Computed values

Compound & Space group & Case & Functional & Remark & Result & experimental value \\
\hline
La2WS6 & R-3 & P = 1.5 GPa & r²SCAN & doubtful & D(E) averaged from about 0.2 eV below to about 0.2 eV above E_F 0.111 states/eV per atom & - \\
rock-salt InN & Fm-3m & - & revPBE & doubtful & D(E) averaged from about 0.2 eV below to about 0.2 eV above E_F 0.017 states/eV per atom & - \\
Mn2Ni4InGa & R-3m & -3.6% uniaxial strain along [1-100], other dimensions held & GGA-PBEsol & - & D(E) averaged from about 0.2 eV below to about 0.2 eV above E_F 0.629 states/eV per atom; spin polarization near the Fermi level -25.17 %; largest on-site spin moment 3.276 Bohr magnetons; uniaxial stress (+ tensile, − compressive) -11.81 GPa & - \\
L10 FePt & P4/mmm & - & LDA (VWN) & - & D(E) averaged from about 0.2 eV below to about 0.2 eV above E_F 0.686 states/eV per atom; mean magnitude of the group velocity on the Fermi surface 4.850 10⁵ m/s; spin polarization near the Fermi level -28.88 %; largest on-site spin moment 2.811 Bohr magnetons & ordered moment = 2.8 μB (for Fe, by neutron diffraction, on a bulk sample) \\
Mo3Co & Pm-3n & - & GGA-PBEsol & doubtful & D(E) averaged from about 0.2 eV below to about 0.2 eV above E_F 1.139 states/eV per atom & - \\
TaAsCl & R3m & shear strain of +1.2% between the [1-100] and [0001] directions & rev-vdW-DF2 & - & D(E) averaged from about 0.2 eV below to about 0.2 eV above E_F 0.557 states/eV per atom; mean magnitude of the group velocity on the Fermi surface 3.539 10⁵ m/s; E(ε) − E(0) 0.099 meV per atom; tangential stress 0.136 GPa & - \\
PdSi2 & P63/mmc & - & TPSS & - & D(E) averaged from about 0.2 eV below to about 0.2 eV above E_F 0.435 states/eV per atom & - \\
Lu2PtCoC2 & Pmmm & - & r²SCAN & - & D(E) averaged from about 0.2 eV below to about 0.2 eV above E_F 0.423 states/eV per atom & - \\
Ni2Cu2In3Sn & Pmm2 & - & GGA-PBEsol & - & D(E) averaged from about 0.2 eV below to about 0.2 eV above E_F 0.500 states/eV per atom & - \\
NiAs-type nickel bismuthide & - & uniaxial strain ε = -1% along [0001] & r²SCAN & - & D(E) averaged from about 0.2 eV below to about 0.2 eV above E_F 0.624 states/eV per atom; mean magnitude of the group velocity on the Fermi surface 6.382 10⁵ m/s; E(ε) − E(0) 0.518 meV per atom; uniaxial stress (+ tensile, − compressive) -0.875 GPa & - \\
Ca2CuSbO4 & P4/mmm & - & GGA-PBEsol & - & D(E) averaged from about 0.2 eV below to about 0.2 eV above E_F 0.220 states/eV per atom & - \\
MoZr2C2N & P3m1 & - & GGA-PBEsol & - & D(E) averaged from about 0.2 eV below to about 0.2 eV above E_F 0.367 states/eV per atom; polarization-averaged intraband plasma energy 3.419 eV; intraband plasma energy for polarisation parallel to the basal plane 3.621 eV; unscreened plasma frequency along c 2.974 eV; (ρλ)_avg over directions 16.64 10⁻¹⁶ Ω m²; (ρλ)_ab 14.32 10⁻¹⁶ Ω m² & - \\